Compound & Symmetry & System & Method & Remark & Calculated energy band gap [eV] & measured \\
\hline
NbNi8 & - & (100) film, about 11 Å thick ({110} on the underlying cubic axes), with Cu for the outermost Ni & HSE & - & 0.00 & - \\
monoclinic SnBiSbTe4 & P2/m & 2D sheet, 1 layer & HISS & - & 1.07 & - \\
tetragonal TiTa & P4/nmm & (001)-oriented surface, 6.4 Å film & DFT-LDA & - & 0.00 & - \\
hexagonal MnSe & P6_3mc & (10-10)-oriented surface, 14.3 Å film & HSE & not the ground state & 1.91 & MnSe (P63mc): band gap 3.5 eV (nanostructure, optical gap) \\
TaPt2 & - & film, in (001) orientation,, about 8 Å thick ({11-20} on the underlying hexagonal axes), with V for the outermost Ta & optB88-vdW & - & 0.00 & - \\
monoclinic CdHg4ZnS6 & Cm & (010)-oriented surface, 18.4 Å film & HISS & - & 1.81 & - \\
tetragonal Pb2Sn2S3Se & P4mm & (110)-oriented surface, 14.7 Å film & HSE & - & 0.87 & - \\
Pt4NiCu4 & - & film, in (001) orientation,, about 7 Å thick (on the ordered crystal's own axes), with Ag for the outermost Cu & GGA-PBEsol & - & 0.00 & - \\
W3GeSi5 & I4mm & (110) surface, 6.8 Å film & HSE & - & 0.00 & - \\
orthorhombic HBiSe2O6 & Cmc2_1 & 2D sheet, 2 layers & HSE06+D3(BJ) & - & 4.23 & - \\
monoclinic KSn2S4 & Cm & - & LC-ωPBE & - & 7.57 & - \\
monoclinic Ta4Ru & C2/m & - & HISS & - & 0.00 & - \\